Crystal	Symmetry	Theory	Remark	Result	lab value
perovskite YTiO<sub>3</sub>	-	r²SCAN+U	-	lattice parameter a 5.725 angstrom; lattice parameter b 7.613 angstrom; lattice parameter c 5.332 angstrom	a = 5.689, b = 7.609, c = 5.335 Å (293 K, diffraction, on the paper's own axes)
rock-salt potassium hydride	-	GGA-PBEsol	-	lattice parameter a 5.605 angstrom	a = 5.7 Å (B1)
Ce<sub>3</sub>Pd<sub>3</sub>Bi<sub>4</sub>	I-43d	BEEF-vdW	-	lattice parameter a 10.170 angstrom	a = 10.052 Å (X-ray diffraction)
eta′-Cu<sub>6</sub>Sn<sub>5</sub>	-	LDA	-	lattice parameter a 10.795 angstrom; lattice parameter b 7.157 angstrom; lattice parameter c 9.673 angstrom; β 98.61 °	a = 11.022, b = 7.282, c = 9.827 Å (on the paper's own axes)
CeVO4	I41/amd	MS2	-	lattice parameter a 7.364 angstrom; lattice parameter c 6.458 angstrom	a = 7.383, c = 6.485 Å (zircon, powder, XRD)
gamma-tritin tetranitride	-	rVV10	-	lattice parameter a 9.206 angstrom	a = 9.037 Å (powder, neutron diffraction)
NaV<sub>2</sub>O<sub>4</sub>	C2/c	optB88-vdW	-	lattice parameter a 11.896 angstrom; lattice parameter b 5.626 angstrom; lattice parameter c 4.908 angstrom; β 106.17 °	-
PbFeO(BO<sub>3</sub>)	Pnma	B3LYP	-	lattice parameter a 7.446 angstrom; lattice parameter b 6.054 angstrom; lattice parameter c 8.285 angstrom	a = 6.984, b = 5.974, c = 8.345 Å (diffraction, on the paper's own axes)
EuBiW2O9	Pnma	GGA-PBEsol	-	lattice parameter a 32.511 angstrom; lattice parameter b 5.660 angstrom; lattice parameter c 3.943 angstrom	a = 32.295, b = 5.652, c = 3.985 Å (293 K, diffraction, on the paper's own axes)
spinel trisilicon tetranitride	-	optB88-vdW	-	lattice parameter a 7.788 angstrom	a = 7.734 Å (γ (cubic spinel), synchrotron radiation)
Fe2P-type dipalladium silicide	-	B3LYP	-	lattice parameter a 6.525 angstrom; lattice parameter c 3.600 angstrom	a = 6.5 Å (Fe2P type)
ε-Cu<sub>3</sub>Sn	Cmcm	r²SCAN	-	lattice parameter a 5.500 angstrom; lattice parameter b 47.819 angstrom; lattice parameter c 4.265 angstrom	a = 5.52, b = 47.79, c = 4.333 Å (293 K, diffraction, on the paper's own axes)
rock-salt baria	-	rev-vdW-DF2	-	lattice parameter a 5.530 angstrom	a = 5.534 Å (cubic)
BaNd<sub>2</sub>ZnO<sub>5</sub>	I4/mcm	PBE+D3	-	lattice parameter a 6.762 angstrom; lattice parameter c 11.583 angstrom	a = 6.763, c = 11.542 Å (300 K, neutron and synchrotron X-ray powder diffraction)
Sc<sub>2</sub>Co	I4/mcm	optB86b-vdW	-	lattice parameter a 6.233 angstrom; lattice parameter c 5.584 angstrom	a = 6.374, c = 5.616 Å (CuAl2 type)
calcium aluminum silicon nitride	Cc	PBE+D3	-	lattice parameter a 9.846 angstrom; lattice parameter b 5.649 angstrom; lattice parameter c 5.033 angstrom; β 90.15 °	-
K3NaSn3Se8	P4/nbm	GGA-PBEsol	-	lattice parameter a 8.089 angstrom; lattice parameter c 13.690 angstrom	-
α-divanadium pentoxide	Pmmn	B3LYP	-	lattice parameter a 3.569 angstrom; lattice parameter b 11.388 angstrom; lattice parameter c 5.048 angstrom	a = 11.51, c = 4.37 Å (single crystal, on the paper's own axes)
perrhenic anhydride	P2<sub>1</sub>2<sub>1</sub>2<sub>1</sub>	HSE06+D3	D3 may have made this false	lattice parameter a 5.412 angstrom; lattice parameter b 12.480 angstrom; lattice parameter c 15.199 angstrom	a = 5.448, b = 12.508, c = 15.196 Å (diffraction, on the paper's own axes)
cubic rubidium hexabromostannate(IV)	-	optB86b-vdW	-	lattice parameter a 10.629 angstrom	a = 10.64 Å
rock-salt lanthanum monophosphide	Fm-3m	r²SCANh	-	lattice parameter a 6.074 angstrom	a = 6.01 Å (rock-salt)
rutile FeF2	P42/mnm	HSE06	-	lattice parameter a 4.721 angstrom; lattice parameter c 3.313 angstrom	a = 4.697, c = 3.309 Å (rutile)
Lu5Ge3	P63/mcm	r²SCAN+D3	-	lattice parameter a 8.206 angstrom; lattice parameter c 6.145 angstrom	a = 8.24, c = 6.17 Å (hexagonal)
413 MAX phase AlTi<sub>4</sub>N<sub>3</sub>	-	r²SCAN	-	lattice parameter a 2.978 angstrom; lattice parameter c 23.415 angstrom	a = 2.98, c = 23.37 Å (MAX phase)